Simulation summary

Ba$_{2}$Fe$_{2}$Ti$_{4}$O$_{13}$ in #12 / HSE / theoretical smallest valence-to-conduction band separation at the same k-point: 3.85 eV
Np$_{3}$CmO$_{8}$ in #166 / HSE / theoretical smallest valence-to-conduction band separation at the same k-point: 1.69 eV
EuZnAsF in #129 / HSE / theoretical smallest valence-to-conduction band separation at the same k-point: 1.34 eV
Cs$_{2}$NaSbF$_{6}$ in #166 / HSE / theoretical smallest valence-to-conduction band separation at the same k-point: 5.37 eV / theoretical band gap with SOC: 5.08 eV / theoretical minimum direct band gap with spin-orbit coupling: 5.12 eV
C$_{4}$H$_{12}$AgNS$_{5}$ in #9 / HSE / theoretical smallest valence-to-conduction band separation at the same k-point: 2.81 eV / theoretical band gap with SOC: 2.81 eV
HgAu$_{2}$Se$_{2}$ in #12 / HSE / theoretical smallest valence-to-conduction band separation at the same k-point: 2.06 eV / theoretical band gap with SOC: 1.95 eV / theoretical minimum direct band gap with spin-orbit coupling: 2.03 eV
CsErGeTe$_{3}$ in #11 / r²SCAN+rVV10 (remark: 4f levels left out) / theoretical smallest valence-to-conduction band separation at the same k-point: 0.91 eV / theoretical band gap with SOC: 0.69 eV / theoretical minimum direct band gap with spin-orbit coupling: 0.70 eV
Bi$_{3}$InTe$_{6}$ in #36 / HSE / theoretical smallest valence-to-conduction band separation at the same k-point: 0.89 eV / theoretical band gap with SOC: 0.25 eV / theoretical minimum direct band gap with spin-orbit coupling: 0.38 eV
C14H10O8 in C2/c / HSE / theoretical smallest valence-to-conduction band separation at the same k-point: 2.05 eV / theoretical band gap with SOC: 2.02 eV
Tm$_{2}$OS$_{2}$ in #14 / HSE (remark: 4f levels left out) / theoretical smallest valence-to-conduction band separation at the same k-point: 3.77 eV
LaSbO$_{3}$ in #11 / r²SCAN+rVV10 / theoretical smallest valence-to-conduction band separation at the same k-point: 1.82 eV / theoretical band gap with SOC: 1.77 eV
orthorhombic borane-ammonia complex / HSE / theoretical smallest valence-to-conduction band separation at the same k-point: 7.65 eV / theoretical band gap with SOC: 7.43 eV
KMgPO4·6H2O in Pmn21 / HSE / theoretical smallest valence-to-conduction band separation at the same k-point: 6.65 eV / theoretical band gap with SOC: 6.62 eV
WF5 in C2/c / HSE / theoretical smallest valence-to-conduction band separation at the same k-point: 1.72 eV
BeMnGa$_{4}$Se$_{8}$ in #81 / HSE / theoretical smallest valence-to-conduction band separation at the same k-point: 2.69 eV
AcSiBO$_{5}$ in #152 / HSE / theoretical smallest valence-to-conduction band separation at the same k-point: 6.96 eV / theoretical band gap with SOC: 6.95 eV / theoretical minimum direct band gap with spin-orbit coupling: 6.95 eV
RbCl$_{4}$F in #15 / HSE / theoretical smallest valence-to-conduction band separation at the same k-point: 3.85 eV / theoretical band gap with SOC: 3.65 eV
Li$_{5}$CrBr$_{2}$Cl$_{6}$ in #65 / r²SCAN+U / theoretical smallest valence-to-conduction band separation at the same k-point: 2.56 eV
CmZn$_{3}$As$_{3}$ in #148 / r²SCAN / theoretical smallest valence-to-conduction band separation at the same k-point: 0.88 eV
Na$_{2}$Cr$_{2}$TiSe$_{6}$ in #12 / r²SCAN / theoretical smallest valence-to-conduction band separation at the same k-point: 0.73 eV
Fr$_{2}$HBr in #166 / HSE / theoretical smallest valence-to-conduction band separation at the same k-point: 3.87 eV / theoretical band gap with SOC: 3.61 eV / theoretical minimum direct band gap with spin-orbit coupling: 3.83 eV
olivine lithium nickel phosphate / HSE / theoretical smallest valence-to-conduction band separation at the same k-point: 5.64 eV [measured: optical gap = 5.1 eV (powder, main absorption edge in diffuse reflectance)]
MnFeTe$_{2}$ in #115 / HSE / theoretical smallest valence-to-conduction band separation at the same k-point: 2.02 eV / theoretical band gap with SOC: 1.56 eV
Li$_{2}$C$_{2}$N$_{8}$·2H$_{2}$O in #2 / GW (G₀W₀@r²SCAN) / theoretical smallest valence-to-conduction band separation at the same k-point: 7.51 eV / quasiparticle weight at the valence band maximum: 0.81 / Z factor at the conduction band edge: 0.82